{"formula": "tetragonal Ru2Mo", "sg": "I4/mmm, no. 139", "xc": "DFT-r2SCAN", "volume [Å³ per atom]": 14}
{"formula": "CdTe", "case": "at 1 GPa", "xc": "DFT-PBE", "volume [Å³ per atom]": 36, "experimental value": "CdTe (F-43m) at ambient pressure: volume = 34.01 Å³/atom (diffraction)"}
{"formula": "bcc K", "xc": "DFT-PBEsol", "remark": "doubtful", "volume [Å³ per atom]": 71, "experimental value": "volume = 75.62 Å³/atom (diffraction)"}
{"formula": "layered LiCoO2", "sg": "R-3m", "case": "-1.5% biaxial strain in the (0001) plane", "xc": "DFT-PBEsol", "volume [Å³ per atom]": 8, "experimental value": "unstrained LiCoO2 (R-3m): volume = 8.04 Å³/atom (298 K, diffraction)"}
{"formula": "zinc-blende HgSe", "case": "at 2 GPa", "xc": "DFT-r2SCAN", "volume [Å³ per atom]": 29, "experimental value": "HgSe (F-43m) at ambient pressure: volume = 28.07 Å³/atom (diffraction)"}
{"formula": "trigonal PdRbCsC2", "sg": "P3m1, no. 156", "xc": "DFT-PBEsol", "volume [Å³ per atom]": 27}
{"formula": "BaMg2Sb2", "sg": "P-3m1", "case": "at 1.5 GPa", "xc": "PET-OMat-S (machine-learned potential)", "volume [Å³ per atom]": 32, "experimental value": "BaMg2Sb2 (P-3m1) at ambient pressure: volume = 31.92 Å³/atom (diffraction)"}
{"formula": "half-Heusler PtMgSb", "sg": "F-43m, no. 216", "xc": "DFT-PBEsol", "volume [Å³ per atom]": 21}
{"formula": "Cs2PdC2", "sg": "P-3m1", "xc": "PET-OMat-S (machine-learned potential)", "volume [Å³ per atom]": 30, "experimental value": "volume = 29.02 Å³/atom (diffraction)"}
{"formula": "GaP", "xc": "DFT-PBE", "volume [Å³ per atom]": 21, "experimental value": "volume = 20.24 Å³/atom (diffraction)"}
{"formula": "NaCl-type CaTe", "case": "at 4 GPa", "xc": "PET-MAD-S 1.6 (machine-learned potential)", "volume [Å³ per atom]": 30, "experimental value": "CaTe (Fm-3m) at ambient pressure: volume = 31.93 Å³/atom (diffraction)"}
{"formula": "NaNCO", "sg": "R3m", "case": "-1.2% biaxial strain in the (0001) plane", "xc": "DFT-PBEsol", "volume [Å³ per atom]": 14, "experimental value": "unstrained NaNCO (R3m): volume = 13.93 Å³/atom (diffraction)"}